First-principles data

We ran GGA-PBEsol on the (10-10) surface of V2AlC MAX phase (P63/mmc) (10.0 Å film) and found that its surface energy per unit area is 3.39 J m⁻².

When the (110) surface plane of L21 MnNi₂Sb (t_film = 6.3 Å) is calculated with PET-OMat-S (machine-learned potential), the surface energy per unit area is 0.97 J m⁻².

When Ag (Fm-3m) is calculated with GGA-PBEsol (remark: doubtful), the electronic DOS in a window of about ±0.2 eV centered on the Fermi energy is 0.264 states/eV per atom.

When the (112̄0) surface plane of tellurium(VI) oxide (R3̄c, no. 167) (t_film = 10.1 Å) is calculated with PBE+D4, the VBM depth below vacuum is 8.68 eV.

Experiment gives AlN (P63mc) an ionisation energy of 9.5 eV (air-exposed epitaxial film, unchanged after sputter and anneal, synchrotron ARUPS). We ran GGA-PBE on the (110) surface plane of aluminium nitride (F4̄3m, no. 216) (t_film = 4.7 Å) and found that its VBM depth below vacuum is 5.17 eV.

We ran PBE+D3(BJ) on MgCd2Te3 (P3m1) and found that its theoretical lowest direct band-gap energy E_dir is 1.016 eV.

We ran rVV10 on FeI₄Ni (P2₁/m, no. 11) and found that its average layer spacing d_avg is 6.651 Å.

We ran PBE+D3(BJ) on Hf substituting for W in WMoO4 (P-6m2) (1 in 4) and found that its lattice constant a is 2.866 Å, its c-axis lattice parameter is 9.894 Å, its avg. dopant–NN distance (6 neighbors) is 2.110 Å and its relative change in mean atomic volume is 1.986 %.

We ran GGA-PBE on the (100) surface plane of lanthanum aluminum oxide (I4/mcm, no. 140) (t_film = 8.1 Å) and found that its VBM depth below vacuum is 6.07 eV.

When the Cl_Se defect (next to 3 Hf) in HfSe₄Sn (P3̄m1, no. 164) (1 in every 16 substituted) is calculated with r²SCAN+D3(BJ), the substitution energy E_sub is -0.34 eV.

We ran r²SCAN on O₆SnSr₂Ti (P4/mmm, no. 123) and found that its enthalpy of formation is -2.98 eV/atom.

We ran GGA-PBEsol on the (110) surface plane of tetragonal tungsten silicide (I4/mmm, no. 139) (t_film = 4.5 Å) and found that its surface energy per unit area is 2.50 J m⁻².

When the (112̄0) surface plane of Ge₃SSeTe (P3m1, no. 156) (t_film = 6.0 Å) is calculated with HSE, the VBM depth below vacuum is 4.87 eV.

We ran MACE-MPA-0 (machine-learned potential) on Fe2CoNi2 (Imm2) and found that its atomic volume is 11.3 Å^3/atom.

When Sn3SiGe4 (Fmm2) is calculated with LDA, the atomic volume is 25.4 Å^3/atom.

When the Vac_Te[0] defect (next to 3 Ge) in GST-124 (R3m, no. 160) (28-atom simulation cell) is calculated with rev-vdW-DF2, the average outward displacement of the defect's nearest neighbors is 0.075 Å and the largest displacement of a host atom is 0.287 Å.

When BInN₂ (Cm, no. 8) is calculated with GGA-PBE (remark: doubtful), the relative permittivity ε_r (electronic contribution, averaged over directions) is 8.016 and the n_∞ (orientational average) is 2.831.

When In2S3 (R-3c) is measured, the volume is 21.83 Å³/atom (diffraction). When indium sulphide (R3̄c, no. 167) is calculated with GGA-PBE, the atomic volume is 22.9 Å^3/atom.

When a neutral As-on-Ga antisite (site 3 of 3) in Ga5AlAs6 (R3) (48-atom cell) is calculated with PBE+D3(BJ) (remark: doubtful), the net magnetic moment of the simulation cell (spin only) is 0.001 μB.

We ran PET-OMat-S (machine-learned potential) on the Li_Mg defect in GeMg₄Si (P4/mmm, no. 123) (1 in every 16 substituted) and found that its substitution energy E_sub is -0.05 eV.

We ran GGA-PBE on the (101̄0) surface plane of AlCHfNb (P3̄m1, no. 164) (t_film = 13.9 Å) and found that its electronic DOS in a window of about ±0.2 eV centered on the Fermi energy is 0.535 states/eV per atom.

Measurements on SrZrO3 (Pnma) find a volume of 13.79 Å³/atom (diffraction). We ran PET-MAD-S 1.6 (machine-learned potential) on strontium zirconium oxide (Pnma, no. 62) and found that its atomic volume is 13.9 Å^3/atom.

When a nanosheet of m-gallium(II) telluride (2 ML) is calculated with PBE0@PBE, the electron affinity is 3.11 eV.

When CdAl2S4 (I-4) is measured, the band gap is 3.94 eV (single crystal, 85 K, transmittance and reflectance). We ran r²SCAN on spinel cadmium aluminum sulfide (Fd3̄m, no. 227) and found that its theoretical E_g is 3.02 eV.

When the (110) surface of B2 NiAl (Pm-3m) (16.2 Å film) is calculated with LDA (remark: doubtful: it includes the strain energy of another functional's geometry), the surface energy per unit area is 1.95 J m⁻².

When CNTa₄ (P3̄m1, no. 164) is calculated with GGA-PBEsol, the lattice constant a is 3.094 Å and the c-axis lattice parameter is 9.710 Å.

We ran SCAN on the Ga_Si defect (site 4 of 6) in GeSi₁₁ (P1, no. 1) (1 in every 33 substituted) (remark: doubtful: it includes the strain energy of another functional's geometry) and found that its substitution energy E_sub is 0.80 eV.

When HfN₃Zr₂ (P3̄m1, no. 164) is calculated with GGA-PBE, the electronic DOS in a window of about ±0.2 eV centered on the Fermi energy is 0.294 states/eV per atom.

We ran MACE-MPA-0 (machine-learned potential) on CdZn2Te3 (I-4m2) and found that its atomic volume is 32.0 Å^3/atom.

When Li3Al2GaO6 (C2/m) is calculated with GGA-PBEsol, the enthalpy of formation is -2.39 eV/atom.

We ran GGA-PBE on a nanosheet of Bi₂Sb₄Te₉ and found that its electron affinity is 4.41 eV.

We ran PBE0@PBE on the Vac_Te[0] defect (site 5 of 6) in a sheet of Bi₃SbTe₆ (20-atom simulation cell) (remark: doubtful) and found that its electron affinity is 3.87 eV.